Simulation summary

In2Al2BN5 (R3m) / DFT-PBE / hole mass (harmonic mean over directions): 0.440 m_e
SnS2, sheet, +1% uniaxial strain along a shortest lattice vector / DFT-PBEsol / energy relative to the unstrained cell: 0.685 meV/atom / uniaxial stress, positive in tension: 0.681 N/m
Ni3CdCs4F12 (R-3m) / DFT (r2SCAN) / largest spin moment on one atom: 1.748 μB
Pb2SSe (R-3m) / B3LYP / computed band gap: 1.5 eV; vs experiment: PbS0.5Se0.5 (alloy, Fm-3m): band gap 0.33 eV (300 K)
Sc2LuLaO6 (P-3m1), biaxially strained by -0.5% in the (0001) plane / DFT (r2SCAN) / mean electron effective mass: 0.93 m_e
Mg2GeO2Se2 (Cm) / DFT-PBEsol / volume: 20 Å³/atom
rhombohedral perovskite LAO / DFT (LDA) / computed band gap: 3.9 eV; vs experiment: band gap 5.5 eV (rhombohedral perovskite, single crystal, 300 K, VUV optical absorption)
Ga2InSc2Y2N7 (Imm2) / PET-OMAD-S (machine-learned potential) / volume: 12 Å³/atom
ordered GaAs0.5Sb0.5 (P3m1) / DFT (r2SCAN) / volume: 26 Å³/atom
ordered SnS0.25Se0.75 (P4/mmm), in the Pb4SSe3 lattice / DFT (LDA) / computed band gap: 0.0 eV; vs experiment: unstrained SnS0.25Se0.75 (alloy, Pnma): band gap 0.99 eV (77 K)
SnSiO3 (R32) / PW91 (remark: doubtful: it includes the strain energy of another functional's geometry) / formation energy: -1.6 eV/atom
ordered AlP0.6As0.4 (R3m) / DFT-PBEsol / hole mass (harmonic mean over directions): 0.300 m_e
In3GaTeSe3 (P3m1), -1% uniaxial strain along [11-20] / MACE-MPA-0+D3(BJ) (machine-learned potential) / energy relative to the unstrained cell: 0.528 meV/atom / uniaxial stress, positive in tension: -0.571 GPa
AlBP2 (P1), P1 order / PET-OMat-S (machine-learned potential) / volume: 16 Å³/atom
PtVS2Se2, isolated sheet / PW91 / work function: 5.5 eV
B2HfO5 (P21/c) / DFT-PBE / hole mass (harmonic mean over directions): 3.784 m_e
As2S3 (P-1), -0.75% uniaxial strain along [100] / PBE+D3(BJ) / mean electron effective mass: 0.60 m_e
HfSiC2 (P3m1), -1% biaxial strain in the (11-20) plane / PBE+SOC (remark: doubtful) / mean electron effective mass: 0.54 m_e
CrTaSiC (P-3m1), P = 15 GPa / DFT (r2SCAN) / density of states within about 0.2 eV of the Fermi level: 0.629 states/eV per atom
Al4PAs2Sb (Pmm2) / DFT-PBEsol / volume: 24 Å³/atom
RuHfSr2O6 (I4/m) / SevenNet-l3i5 (machine-learned potential) / lowest optical phonon at the zone centre (negative if imaginary): -45.99 cm⁻¹
Pb2HfTiO6 (Pmm2) / PBEsol+U / volume: 13 Å³/atom
iron (I4/mmm) / DFT-PBE / volume: 11 Å³/atom; vs experiment: Fe (Im-3m): volume 11.84 Å³/atom (diffraction)
AlInO3 (Cm), uniaxially strained by -2.25% along [001], zero transverse strain / PW91 (remark: doubtful) / hole mass (harmonic mean over directions): 5.438 m_e
PAsO4 (Pnma), -1.6% biaxial strain in the (001) plane / HSE06@PBE / computed smallest direct gap: 6.348 eV
SnSi11 (R3) / PET-OMat-S (machine-learned potential) (remark: without LO-TO splitting) / highest zone-center phonon frequency: 496 cm-1
La3Si2 (P4/mbm), -1.6% biaxial strain in the (001) plane / DFT (LDA) / density of states within about 0.2 eV of the Fermi level: 1.099 states/eV per atom / energy relative to the unstrained cell: 5.284 meV/atom / mean in-plane stress, positive in tension: -2.073 GPa
Pt5La (P6/mmm), uniaxially strained by +1.6% along [1-100], zero transverse strain / DFT (r2SCAN) (remark: doubtful) / density of states within about 0.2 eV of the Fermi level: 0.708 states/eV per atom
ordered Mg0.5Hg0.5S (P-4m2) / DFT (LDA) / volume: 24 Å³/atom
HfAl2CaO6 (P4/mmm) / DFT-PBE / bulk modulus: 197 GPa
ordered Ga0.25Al0.75N (Cm), biaxially strained by -2.25% in the (001) plane / PW91 / computed smallest direct gap: 3.744 eV; vs experiment: Ga0.25Al0.75N (alloy, wurtzite, P63mc): band gap 5.25 eV (film, 300 K, deep-UV photoluminescence)
niobium nitride (P63mc) / DFT-PBEsol / formation energy: -0.9 eV/atom; vs experiment: NbN (phase not stated): formation enthalpy -235.1 kJ/mol (298 K)